Computed values

- trigonal SnO2 in P-3m1: G0W0 from r2SCAN electrons' onset of fast impact ionisation by G0W0 11.04 eV, calculated band gap by G0W0, as the ionisation rates use it 4.10 eV, holes' onset of fast impact ionisation by G0W0 6.0 eV, lifetime of electrons 15 eV above the conduction bottom by G0W0 3.57 fs; vs measured: SnO2 (tetragonal): band gap 3.6 eV (bulk value)
- monoclinic Ca3WO6 in P2_1/c: G0W0 from r2SCAN electrons' onset of fast impact ionisation by G0W0 9.75 eV, calculated band gap by G0W0, as the ionisation rates use it 5.37 eV, holes' onset of fast impact ionisation by G0W0 16.2 eV, lifetime of electrons 15 eV above the conduction bottom by G0W0 1.21 fs; vs measured: band gap 3.6 eV (powder, diffuse reflectance)
- monoclinic Mg2NbN3 in C2/c: G0W0 from r2SCAN electrons' onset of fast impact ionisation by G0W0 7.14 eV, calculated band gap by G0W0, as the ionisation rates use it 2.65 eV, holes' onset of fast impact ionisation by G0W0 5.0 eV, lifetime of electrons 15 eV above the conduction bottom by G0W0 0.80 fs
- double perovskite Cs2NaBiBr6: G0W0 from r2SCAN electrons' onset of fast impact ionisation by G0W0 8.78 eV, calculated band gap by G0W0, as the ionisation rates use it 5.11 eV, holes' onset of fast impact ionisation by G0W0 9.5 eV, lifetime of electrons 15 eV above the conduction bottom by G0W0 1.40 fs
- Sc3InS6 in R3: G0W0 from r2SCAN electrons' onset of fast impact ionisation by G0W0 5.35 eV, calculated band gap by G0W0, as the ionisation rates use it 2.74 eV, holes' onset of fast impact ionisation by G0W0 5.3 eV, lifetime of electrons 15 eV above the conduction bottom by G0W0 0.47 fs
- GeAs2 in Pbam: G0W0 from r2SCAN electrons' onset of fast impact ionisation by G0W0 4.39 eV, calculated band gap by G0W0, as the ionisation rates use it 1.36 eV, holes' onset of fast impact ionisation by G0W0 4.1 eV, lifetime of electrons 15 eV above the conduction bottom by G0W0 0.48 fs; vs measured: band gap 1.06 eV
- MgTiF6 in R-3: G0W0 from r2SCAN electrons' onset of fast impact ionisation by G0W0 12.8 eV, calculated band gap by G0W0, as the ionisation rates use it 9.40 eV, lifetime of electrons 15 eV above the conduction bottom by G0W0 6.97 fs
- rhombohedral MgHgO2 in R-3m: G0W0 from r2SCAN electrons' onset of fast impact ionisation by G0W0 6.26 eV, calculated band gap by G0W0, as the ionisation rates use it 3.69 eV, holes' onset of fast impact ionisation by G0W0 6.5 eV, lifetime of electrons 15 eV above the conduction bottom by G0W0 1.51 fs